Computed values

| Formula | Space group | Method | Volume [Å³ per atom] | experiment |
|---|---|---|---|---|
| ErCsS2 | R-3m, rhombohedral | DFT-r2SCAN | 29 | - |
| titanium nitride | F-43m, cubic | MS-B86bl | 12 | TiN (Fm-3m): volume = 9.49 Å³/atom (diffraction) |
| Pb2Mg2Cs4As3P | Fmm2, orthorhombic | DFT-HSE06 | 35 | - |
| tungsten trisulfide | Imma, orthorhombic | DFT (LDA) | 18 | - |
| Sn2GaPtBa | I4mm, tetragonal | PET-OMat-S (machine-learned potential) | 26 | - |
| Zn2Cd2Mg2SeS5 | P1, triclinic | DFT-PBEsol | 23 | - |
| SnAgCd2 | F-43m, cubic | DFT-PBEsol | 22 | - |
| AlZnRh2 | P4/mmm, tetragonal | DFT-r2SCAN | 13 | - |
| Zn4LaBa | P6/mmm, hexagonal | DFT-HSE06 | 26 | - |
| ZnFe3 | P-6m2, hexagonal | MACE-MPA-0 (machine-learned potential) | 12 | - |
| Ga5As4Sb | R3m, rhombohedral | GFN1-xTB (tight binding) | 25 | - |
| Ga3Rh2Y | P6/mmm, hexagonal | PET-MAD-S 1.6 (machine-learned potential) | 17 | - |